Calculated properties

PdAg$_{3}$ (I4/mmm, no. 139), +1.5% uniaxial strain parallel to [001] by PBE => lowest Γ-point phonon frequency excluding acoustic modes (imaginary reported as negative) 110.7 1/cm
Li$_{2}$PbO$_{2}$ (C2/c, no. 15) by PBE => lowest Γ-point phonon frequency excluding acoustic modes (imaginary reported as negative) -234.9 1/cm, average high-frequency dielectric constant 4.827, long-wavelength refractive index n$_{∞}$ averaged over polarisation directions 2.197
HfNbCl$_{6}$ (Fm-3m, no. 225) by RPBE => lowest Γ-point phonon frequency excluding acoustic modes (imaginary reported as negative) -44.93 1/cm
Cs2AgBiF6 (Fm-3m) by LDA (remark: doubtful) => lowest Γ-point phonon frequency excluding acoustic modes (imaginary reported as negative) -49.61 1/cm
SnPb$_{3}$Te$_{4}$ (R3m, no. 160) by optB88-vdW => lowest Γ-point phonon frequency excluding acoustic modes (imaginary reported as negative) 23.14 1/cm
ordered GaSe$_{0.25}$S$_{0.75}$ (P3m1, no. 156) by PBE+D3(BJ) => lowest Γ-point phonon frequency excluding acoustic modes (imaginary reported as negative) 21.38 1/cm
CdZn$_{4}$S$_{4}$Se (R3m, no. 160) by MACE-MPA-0 (machine-learned potential) => lowest Γ-point phonon frequency excluding acoustic modes (imaginary reported as negative) 34.61 1/cm
Ba3HfO5 (I4/mcm) by SevenNet-0 (machine-learned potential) => lowest Γ-point phonon frequency excluding acoustic modes (imaginary reported as negative) -101.2 1/cm
alpha-PbO2-type SnO$_{2}$ (Pbcn, no. 60) by r²SCAN => lowest Γ-point phonon frequency excluding acoustic modes (imaginary reported as negative) 144.4 1/cm, average high-frequency dielectric constant 4.211, long-wavelength refractive index n$_{∞}$ averaged over polarisation directions 2.052; vs experiment: SnO2 (cassiterite, P42/mnm): refractive index = 2.029 (single crystal, at 589 nm, mean of principal indices); SnO2 (rutile, P42/mnm): electronic permittivity = 4
YAH (YAlO$_{3}$) by PBE => lowest Γ-point phonon frequency excluding acoustic modes (imaginary reported as negative) 110.2 1/cm, average high-frequency dielectric constant 3.803, long-wavelength refractive index n$_{∞}$ averaged over polarisation directions 1.950, double refraction (n$_{e}$ − n$_{o}$) -0.043; vs experiment: YAlO3 (Pnma): size of the birefringence = 0.017 (single crystal, at 589 nm); YAlO3 (orthorhombic distorted perovskite (Pbnm), Pnma): electronic permittivity = 3.7 (single crystal, along c, 300 K, spectroscopic ellipsometry); YAlO3 (perovskite): refractive index = 1.94 (emission peak 347 nm)
CoAl$_{2}$ (Cmcm, no. 63) by MACE-MPA-0 (machine-learned potential) (remark: doubtful: it relaxed to a cell whose proportions differ from the given one's by over 8%) => lowest Γ-point phonon frequency excluding acoustic modes (imaginary reported as negative) 91.50 1/cm
BaSrRuTiO$_{6}$ (F-43m, no. 216) by MACE-MPA-0 (machine-learned potential) => lowest Γ-point phonon frequency excluding acoustic modes (imaginary reported as negative) 79.39 1/cm
tausonite (SrTiO$_{3}$), under an applied pressure of 16 GPa by PET-MAD-S 1.6 (machine-learned potential) => lowest Γ-point phonon frequency excluding acoustic modes (imaginary reported as negative) 156.0 1/cm
Sc2YN3 (P-3m1) by PBEsol => lowest Γ-point phonon frequency excluding acoustic modes (imaginary reported as negative) 152.5 1/cm
TiAlN$_{2}$ (P3m1, no. 156) by PET-OMat-S (machine-learned potential) => lowest Γ-point phonon frequency excluding acoustic modes (imaginary reported as negative) 132.4 1/cm
VNbN (P3m1, no. 156) by PET-OMat-S (machine-learned potential) => lowest Γ-point phonon frequency excluding acoustic modes (imaginary reported as negative) 152.5 1/cm